First-principles data

compound & space group & system & method & remark & result & experiment \\
\hline
uncovered (111) face of iridium & - & F atom (bonded to C; one of 3 alike) of intact adsorbed CF3, coverage 0.98 per nm² & RPBE ΔSCF on r2SCAN+rVV10 geometries & its lab check passed, but had no case like this & F 1s binding energy (referenced to the Fermi level, calibrated to one measured line) 685.55 eV & - \\
gas-phase reaction Ti(NMe2)4 → TiH(NMe2)3 + MeN=CH2 & - & - & transition-state theory on r2SCAN-D4//PBE0-D3(BJ) & not checked against measurements & log10 of the first-order rate coefficient at the high-pressure limit, in s⁻¹, at 200 °C -9.3; log10 of the first-order rate coefficient at the high-pressure limit, in s⁻¹, at 300 °C -5.3; log10 of the first-order rate coefficient at the high-pressure limit, in s⁻¹, at 400 °C -2.6 & - \\
nickel monosilicide & Pnma & self-supporting film (orientation (001), thickness 0.84 nm), 12 atomic layers, both faces Si-terminated and cut 0.59 Å above the next Ni layer, with 5.9 Cl atoms/nm² adsorbed in an ordered layer on the top face, 300 K, current along [100] & r²SCAN & not checked against measurements; for the clean film: a slightly lower magnetic state may exist & ballistic conductance relative to the clean film along the same crystal direction 0.822 & - \\
clean TiN(100) surface & - & surface Ti atom (bonded to 5 N, and to Si of the adsorbate; level with the adsorbate-free surface's top heavy atom) beside intact adsorbed SiH2I2, coverage 0.86 per nm² & r2SCAN ΔSCF on r2SCAN+rVV10 geometries & its lab check passed, but had no case like this; partly dissociated, with a bond stretched by over 18% & Ti 2p3/2 chemical shift referenced to the substrate's own Ti 2p3/2 line 0.14 eV; Ti 2p3/2 core-level shift excluding final-state screening, relative to the same line of the substrate 0.12 eV; final-state contribution to the Ti 2p3/2 core-level shift relative to the substrate peak 0.02 eV & - \\
carbon-doped oxide (SiCOH) with one CH3 for every three Si (amorphous Si$_{30}$C$_{10}$O$_{55}$H$_{30}$ model) & - & reaction Si-CH3 + HF → Si-F + CH4 of one molecule with one Si-CH3 bond, at one 1.83 Å bond picked for a low product, with the attacked Si bonded to 3 O and 1 C, and the leaving C to 3 H and 1 Si at angles of 110°, 111° and 112° to the bond, with the molecule beside it, before it reacts & r2SCAN+rVV10 & the glass is a bond-switching model & Bader charge on the attacked Si atom 3.15 e; Bader charge on the leaving C atom -0.77 e; QTAIM charge of the molecule's F atom -0.80 e; Bader effective charge of the H atom that undergoes transfer 0.75 e & - \\
wurtzite zinc monoxide & - & vanadium on the Zn site, charge +3, no free-carrier scattering, averaged over directions & r2SCAN + T-matrix and Boltzmann transport & this method missed its lab check on dopants that give free carriers; the defect's scattering is probably a little low & number density of defects degrading the 300 K lattice thermal conductivity by 10% 8.1e+18 cm⁻³; number density of defects degrading the 300 K lattice thermal conductivity by 50% 1.3e+20 cm⁻³ & - \\
Si dangling bond (backed by two O and one Si) with added F near the interface of SiO2 on Si(111) & - & 1.4 Å into the amorphous SiO2 from interface 1 & HSE06 & one site in one model; shallow levels aren't counted; a lower structure may be missing & stable charge state throughout the Si band gap 0.00 e & - \\
the reaction C2H5* → C2H4* + H* on Co/Si-terminated CoSi(100) precovered with 15.4 Si per nm² & - & 1.17 nm² cell & rev-vdW-DF2 & the surface itself rearranges; the layer rearranges into a higher form than its reference, and a lower one may exist & C–H distance in the transition state, breaking bond 2.01 Å; abs(ν$_{imag}$) at the TS, rigid slab 287 cm-1; net atomic Bader charges summed over the adsorbate in the transition state -0.90 e; ZPE correction to the forward barrier -0.18 eV & - \\
wurtzite beryllium monoxide & - & Ge$_\text{Be}$ center, neutral, 1e20 defects/cm³ & HSE06 (partly with r2SCAN force constants) + T-matrix and Boltzmann transport & the same calculation in r2SCAN missed its lab check & average inverse phonon lifetime due to defects at 3 THz 680 ns⁻¹; average inverse phonon lifetime due to defects at 4 THz 250 ns⁻¹; average inverse phonon lifetime due to defects at 6 THz 71 ns⁻¹; average inverse phonon lifetime due to defects at 8 THz 150 ns⁻¹; average inverse phonon lifetime due to defects at 12 THz 140 ns⁻¹; average inverse phonon lifetime due to defects at 16 THz 170 ns⁻¹ & - \\
lone Cu ad-atom on Ru(10-10) & - & - & PBEsol & the same calculation in r2SCAN+rVV10 missed its lab check on metal adatoms & E$_{ads}$ (vs. isolated atom, negative = bound) -3.969 eV & - \\
hydrogenated amorphous silicon nitride (SiN:H) with 20% H (modelled as Si44N62H26) & - & one HF molecule & transition-state theory on r2SCAN+rVV10 & not checked against measurements; the glass is a bond-switching model; for the intact gas, which may also react with the glass; may be too low, as a cell with no path isn't counted; uncertain by an order of magnitude or more; a real film may be far more permeable; in some cells one of the path's saddles is unconfirmed, so the barrier may be too low & dilute-gas permeability at 200 °C (log10 of the value in mol/(m s Pa), median of 3 cells) -17.6; dilute-gas permeability at 400 °C (log10 of the value in mol/(m s Pa), median of 3 cells) -17.0 & - \\
hydrogenated amorphous SiCN with 39 atomic percent hydrogen (simulated as Si$_{36}$N$_{22}$C$_{28}$H$_{54}$) & - & reaction Si-C + HBr → Si-Br + H-C of one molecule with one Si-C bond, at one 1.87 Å bond picked for a low product, with the attacked Si bonded to 1 H, 1 N and 2 C, and the leaving C to 4 Si at angles of 104°, 108° and 129° to the bond & rev-vdW-DF2 on r2SCAN+rVV10 geometries & the same calculation in r2SCAN+rVV10 missed its lab check on reaction energies; the glass is a bond-switching model & net reaction energy E$_{rxn}$ (reference: molecule in vacuum and empty glass matrix, negative values favorable) -1.43 eV & - \\
dizirconium silicide & I4/mcm & - & RPBE & - & lattice parameter along the a axis 6.6689 Å; lattice parameter c 5.3421 Å & a = 6.612, c = 5.294 Å (diffraction) \\
amorphous mixed oxide of indium, gallium and zinc in the atomic proportions 1:2:1 & - & Ga atom (with a share of the trapped electrons; neighbours O at 1.90, 1.96 and 2.08 Å; nearest metal Zn at 2.38 Å; 4.02 Å from the defect) at an O vacancy holding one H (charge -1; as H on metal; the missing O was bonded to 1 In, 2 Ga and 1 Zn; nearest metals Zn at 1.8 Å, In at 2.2 Å, Ga at 2.4 Å, Ga at 3.1 Å and Zn at 3.4 Å) & HSE06 ΔSCF on r2SCAN geometries & not checked against measurements; a learned potential made the glass; it may ionize in a larger cell; metals trap two of the electrons, and in HSE06 such forms are almost never as stable as charge +1; without the cell's charged background, about 0.2 eV higher per unit of positive charge & ΔBE(Ga 2p) relative to the Ga mean in the defect-free film -0.65 eV & - \\
amorphous mixed oxide of indium, gallium and zinc in the atomic proportions 4:2:3 & - & In atom (bonded to 4 O; to 5 O without the defect; 2.03 Å from the defect) at an O vacancy holding one H (charge -1; as H on metal; the missing O was bonded to 1 In, 1 Ga and 2 Zn; nearest metals Zn at 1.6 Å, In at 2.0 Å, In at 2.2 Å, Zn at 2.3 Å and Ga at 3.0 Å) & r²SCAN & such values missed their lab check, which had only other elements; a learned potential made the glass; it may ionize in a larger cell; metals trap two of the electrons, and in HSE06 such forms are almost never as stable as charge +1 & C_Q(¹¹⁵In) -79 MHz; quadrupolar asymmetry 0.81 & - \\
the reaction HCl* + O* → OH* + Cl* on Cu(111) & - & - & rev-vdW-DF2 & this method missed its lab check; the top lies below the separated reactants or products & activation energy E$_a$ (reference: reactants adsorbed separately) -0.01 eV & - \\
rhodium aluminide & Pm-3m & F$_\text{i}$ center & LAK + defect scattering theory & not checked against measurements & residual resistivity per atomic percent in the dilute limit 9.13 μΩ cm per at.% & - \\
adsorbate-free Si(100)-p(2×2), buckled dimers & - & etch step (*Si)2(*SiF)SiF → the surface without it + SiF2(g) (SiF2 leaving, with its neighbour's F; once the site has reacted with 1 F2), 1.18 nm² cell & RPBE//r2SCAN+rVV10 & r2SCAN+rVV10 missed its lab check on barriers; for the first to leave a perfect terrace; it's only for a move to another site; other bonds change too; the saddle may be that of another motion & E$_a$,overall (largest rise from any state to a later one, incl. desorption) 3.79 eV & - \\
B2 nickel monoaluminide & - & Li$_\text{Al}$ center & RPBE & not checked against measurements & defect relaxation volume -1.2 Å³; dE_f/dε for biaxial strain in the (001) plane, tension positive 8 meV/%; strain derivative of the defect formation energy under uniaxial tension along [100] 2 meV/% & - \\
clean Mo(110) single-crystal surface & - & ordered monolayer of the carboxylic acid C3H6O2 (R-COOH → RCOO* + ½ H2, R = ethyl), 4.09 molecules per nm², 2 per cell & optB88-vdW on rev-vdW-DF2 geometries & not checked against measurements; noisy by about 0.05 eV & work function of the bare surface 4.85 eV & - \\
(2×1)-reconstructed Si$_{0.5}$Ge$_{0.5}$(100) with each dimer atom capped by one H & - & reaction Si-H* + Hf(NMe2)4 → Si-NMe2* + HfH(NMe2)3 (Hf(NMe2)4 = tetrakis(dimethylamido)hafnium), 1.22 nm² cell & optB88-vdW//r2SCAN+rVV10 & not checked against measurements; one random arrangement of the alloy & overall energy change of reaction from isolated reactants to isolated products 0.34 eV & - \\
beta-trisilicon tetranitride & - & Ge$_\text{N}$ center, charge -2, spin 1/2, on the N site with 3 Si at a mean 1.74 Å, about Cs symmetry, nucleus: Si with 4 N at 1.67 to 1.74 Å, 3.05 Å from the atom with the most spin, mean of 2 alike & DD-PBE0 on HSE06 geometries & this charge is never the stable one & spin density integrated over the atom's Voronoi cell 0.032 electrons & - \\
unsupported (011) nanosheet comprising 16 cationic layers of orthorhombic Pca21-HfO$_2$ & - & polar axis c, bare, faces named by its polarization as cut & r2SCAN+rVV10 & not checked against measurements; the film left that phase as it relaxed, and what it became depends on the search; the phase may yet survive in DFT; a lower form may have been missed & effective coordination number (ECoN) of cation layer 7 from the positive polar face 6.3; effective coordination number (ECoN) of cation layer 8 from the positive polar face 6.3; effective coordination number (ECoN) of cation layer 9 from the positive polar face 6.3; effective coordination number (ECoN) of cation layer 10 from the positive polar face 6.3; effective coordination number (ECoN) of cation layer 11 from the positive polar face 6.4; effective coordination number (ECoN) of cation layer 12 from the positive polar face 6.3 & - \\
Mo(NH)Cl$_3$* → Mo(NH)Cl$_2$* + Cl* on the Mo/N-terminated β-Mo$_2$N(001) surface & - & - & rev-vdW-DF2 & the program warned about an electronic state & Mo–Cl distance in the transition state, breaking bond 3.35 Å; abs(ν$_{imag}$) at the TS, rigid slab 79 cm-1; net atomic Bader charges summed over the adsorbate in the transition state -1.40 e; ZPE correction to the forward barrier -0.02 eV & - \\